DFT results

At the GGA-PBEsol level, Rb2AuI (space group R3m) (remark: doubtful) shows a hole mass (harmonic mean over directions) of 4.957 m_e.

According to GGA-PBEsol, ZnYSn2 (space group I4/mmm) has an elastic Debye temperature of 284.9 K.

According to PET-MAD-S 1.6 (machine-learned potential), HfPt2Zn (space group P4/mmm) has an elastic constant C44 of 61.77 GPa, a Poisson's ratio (Hill average) of 0.358, a longitudinal speed of sound in a polycrystal of 3.962 km/s, a transverse speed of sound in a polycrystal of 1.862 km/s and an elastic Debye temperature of 247.5 K.

At the WC level, GaAl5SbAs5 (space group P3m1) (-1.5% (0001) biaxial strain) shows an energy relative to the unstrained cell of 5.324 meV/atom and a mean in-plane stress, positive in tension of -2.393 GPa.

At the PET-OMAD-S (machine-learned potential) level, ordered Ga0.4Al0.6N (space group R3m) shows a lowest optical phonon at the zone centre (negative if imaginary) of 93.38 cm⁻¹, a mean lattice thermal conductivity at 300 K of 114.2 W/(m K), a lattice thermal conductivity across the c axis at 300 K of 139.1 W/(m K) and a mean lattice thermal conductivity at 300 K with a single isotope of each element of 121.3 W/(m K).

According to r2SCAN meta-GGA, ordered Rb0.5Cs0.5NaSe0.5S0.5 (space group Imm2) has a formation energy of -1.3 eV/atom.

According to r2SCAN meta-GGA, Cu2Ni3Sn2 (space group R-3m) has a formation energy of 0.0 eV/atom.

At the WC level, KNaS (space group P63/mmc) shows a volume of 25 Å³/atom.

According to GLLB-SC, B2PAs (space group P-4m2) (-1.5% (100) biaxial strain) has a theoretical smallest direct gap of 1.494 eV.

At the HSE12s level, Au3AsTe4 (space group I-42m) shows a density of states within about 0.2 eV of the Fermi level of 0.201 states/eV per atom.

According to MACE-MPA-0+D3(BJ) (machine-learned potential), AlNbO4 (aluminum niobate) (space group Cmmm) (uniaxially strained by +1.5% along [100]) has a volume of 11 Å³/atom.

According to r2SCAN meta-GGA, FeIr7 (space group Fm-3m) (at 15 GPa) (remark: not the ground state) has a density of states within about 0.2 eV of the Fermi level of 0.686 states/eV per atom, a spin polarisation near the Fermi level of 0.92 % and a largest spin moment on one atom of 3.438 μB.

According to GGA-PBEsol, orthorhombic molybdenum nickel boride has a formation energy of -0.5 eV/atom.

According to HSE06 hybrid DFT, TiAu2 (space group I4/mmm) ((100)-plane biaxial strain: +2.4%, cell clamped out of plane) has a net magnetic moment of 0.3 μB/atom.

According to N12, HfSi6C2Ge5 (space group R3m) has a formation energy of 0.2 eV/atom.

According to r2SCAN+rVV10, BaIr2Ru (space group R3m) (in the BaIr2Ni lattice) has a density of states within about 0.2 eV of the Fermi level of 1.175 states/eV per atom and a mean Fermi velocity of 2.557 10⁵ m/s.

At the DFT-LDA level, rock salt scandium phosphide (space group Fm-3m) shows a volume of 18 Å³/atom. In experiments on it, the volume is 18.74 Å³/atom (diffraction).

According to SCAN, Ba2SrIn3Sn3H3 (space group R3) (remark: doubtful: it includes the strain energy of another functional's geometry) has an energy of mixing from BaInSnH and SrInSnH in the P3m1 structure of 0.290 meV/atom.

According to GGA-PBEsol, HfZrBi (space group I4/mmm) has a density of states within about 0.2 eV of the Fermi level of 0.779 states/eV per atom, an elastic constant C11 of 112.1 GPa, an elastic constant C12 of 86.82 GPa, an elastic constant C13 of 89.01 GPa, an elastic constant C33 of 201.2 GPa and an elastic constant C44 of -5.41 GPa.

According to GGA-PBEsol, Cd5ZnTe3SSe2 (space group Cm) has a shear modulus (Hill average) of 15.56 GPa, a Young's modulus (Hill average) of 42.13 GPa, a highest zone-centre vibration of the computed cell of 279.7 cm⁻¹, an energy of mixing from Cd5ZnS4Se2 and Cd5ZnTe4Se2 in the Cm structure of 9.270 meV/atom, a Poisson's ratio (Hill average) of 0.354 and a longitudinal speed of sound in a polycrystal of 3.488 km/s.

At the MACE-MPA-0+D3(BJ) (machine-learned potential) level, AgAuInAlS2Se2 (space group C2) shows a volume of 24 Å³/atom.

At the OFR2 level, CoNi2Ga3 (space group P4/mmm) shows a density of states within about 0.2 eV of the Fermi level of 0.517 states/eV per atom.

At the DFT-LDA level, HfNbF6 (space group Fm-3m) (remark: doubtful: a missing or small moment may come from starting with too little spin, or none) shows a density of states within about 0.2 eV of the Fermi level of 1.127 states/eV per atom.

At the PET-OMat-S (machine-learned potential) level, TaTiGeSi3 (space group C2) shows a formation energy of -0.5 eV/atom.